According to r²SCAN, Sr2RuO5 (P2_1/c) has a volume of 14.6 A^3/atom. At the r²SCAN level, Ba2Mg3O5 (Pmmn) shows a volume of 14.3 A^3/atom. At the r²SCAN level, La3Ni (Cmcm) shows a volume of 31.2 A^3/atom. According to r²SCAN, LaTiVO6 (P-1) has a volume of 14.1 A^3/atom. According to r²SCAN, PtSe (P4_2/mmc) has a volume of 21.7 A^3/atom. When ScAs (Fm-3m) is measured, the volume is 20.39 Å³/atom (diffraction). At the r2SCAN+rVV10 level, B1 ScAs shows a volume of 20.3 A^3/atom. At the r2SCAN+rVV10 level, BiScSnO5 (Cc) shows a volume of 13.2 A^3/atom. According to r2SCAN+rVV10, Pt2In2Te5 (P-3) has a volume of 30.2 A^3/atom. According to r²SCAN, CsHgTeO3 (R-3m) has a volume of 24.6 A^3/atom. As measured, LaNi5 (P6/mmm) has a volume of 14.42 Å³/atom (diffraction). At the r²SCAN level, CaCu5-type LaNi5 shows a volume of 14.0 A^3/atom. At the r2SCAN+rVV10 level, LiIn4As3 (R-3m) shows a volume of 26.3 A^3/atom. At the r²SCAN level, Ca7B2 (Fmm2) shows a volume of 34.1 A^3/atom. According to r2SCAN+rVV10, Pt3GeSe5 (Pnma) has a volume of 20.0 A^3/atom. According to r2SCAN+rVV10, NiCu2GeP4 (Pmn2_1) has a volume of 15.2 A^3/atom. According to HSE06, KAl23O34 (Amm2) has a volume of 10.6 A^3/atom. According to r2SCAN+U, In2MoO5 (C2/c) has a volume of 12.2 A^3/atom. At the r2SCAN+U level, Zn3Cr2O8 (Cmce) shows a volume of 10.9 A^3/atom. At the r2SCAN+rVV10 level, Sb2SiS5 (P21/c) shows a volume of 25.5 A^3/atom. At the r²SCAN level, Gd3O4 (C2/m) shows a volume of 15.6 A^3/atom. At the r²SCAN level, Pd5C3Bi (C2) shows a volume of 14.3 A^3/atom. At the r²SCAN level, TiNbC2 (R-3m) shows a volume of 10.7 A^3/atom. At the r2SCAN+rVV10 level, Co2Zn3Sb4 (P2_1) shows a volume of 18.6 A^3/atom. According to r²SCAN, Mn2CoAl (P42/mnm) has a volume of 13.0 A^3/atom. According to r2SCAN+U, Ni2SiO5 (Pm) has a volume of 11.6 A^3/atom.